Simulation summary

Ag₄CuAl₅ (P-6m2, #187) (uniaxial [0001] strain of -0.75%) was studied in PET-MAD-S 1.6 (machine-learned potential), where its cell volume per atom equals 15.9 A^3/atom.
gold dioxide (Fm-3m, #225) was studied in LDA, where its cell volume per atom equals 11.1 A^3/atom.
EuGa₄ (I4/mmm, #139) (+1.5% (001) biaxial strain) was studied in PET-OMat-S (machine-learned potential), where its cell volume per atom equals 21.3 A^3/atom. Experimentally, unstrained EuGa4 (I4/mmm) has a volume of 20.94 Å³/atom (diffraction).
Within PBEsol, low cristobalite (silica) is found to have a cell volume per atom of 14.9 A^3/atom. Measurements on SiO2 (P43212) find a volume of 14.11 Å³/atom (10 K, diffraction).
Within PBE, FeCoPtNi (Pmmm) (-0.75% biaxial strain in the (001) plane) is found to have a cell volume per atom of 12.4 A^3/atom.
Within GFN1-xTB (tight binding), zinc-blende aluminum arsenide (F-43m, #216) (-4.5% (110) biaxial strain) is found to have a cell volume per atom of 20.7 A^3/atom. Measurements on unstrained AlAs (F-43m) find a volume of 22.67 Å³/atom (diffraction).
Within PW91, ruthenium dioxide (P4₂/mnm, #136) is found to have a cell volume per atom of 10.7 A^3/atom. Experimentally, RuO2 (P42/mnm) has a volume of 10.45 Å³/atom (diffraction).
AlB₇N₈ (Imm2, #44) was studied in GFN1-xTB (tight binding) (remark: doubtful: it relaxed to a cell whose proportions differ from the given one's by over 8%), where its cell volume per atom equals 10.8 A^3/atom.
CdZnTe2 (P3m1) was studied in PET-OMAD-S (machine-learned potential), where its cell volume per atom equals 31.1 A^3/atom.
Within PET-MAD-S 1.6 (machine-learned potential), CsW2N6 (Fd-3m) is found to have a cell volume per atom of 17.7 A^3/atom.
Within SevenNet-l3i5 (machine-learned potential), Mo₆CoAg (Pm-3, #200) (+0.8% (001) biaxial strain) is found to have a cell volume per atom of 15.6 A^3/atom.
MgZnO₂ (I4₁/amd, #141) was studied in PBEsol+D3, where its cell volume per atom equals 9.4 A^3/atom.
Within PET-OMat-S (machine-learned potential), rock-salt VC (Fm-3m) (+2% biaxial strain in the (001) plane) is found to have a cell volume per atom of 9.3 A^3/atom. In experiments on unstrained VC (Fm-3m), the volume is 9.14 Å³/atom (diffraction).
CaCdC2O6 (R-3) was studied in MACE-MPA-0 (machine-learned potential), where its cell volume per atom equals 12.4 A^3/atom.
Within PBEsol, Ba₂TiSnO₆ (Amm2, #38) (uniaxial [001] strain of +0.8%) is found to have a cell volume per atom of 13.6 A^3/atom.
Ca₂Cd₂AlAs (P-6, #174) was studied in PBEsol, where its cell volume per atom equals 23.1 A^3/atom.